Sr2CuO2F2 (I4/mmm) by r2SCAN => volume 14 Å^3/atom
Li2FeSiO4 (P21/m) by r2SCAN+U => volume 10 Å^3/atom; vs measured: Li2FeSiO4 (Pmn21): volume = 10.44 Å³/atom (diffraction)
RbCrMo2O8 (P-3m1) by r2SCAN => volume 17 Å^3/atom
ZrPb3 (Pm-3m) by PBE => volume 28 Å^3/atom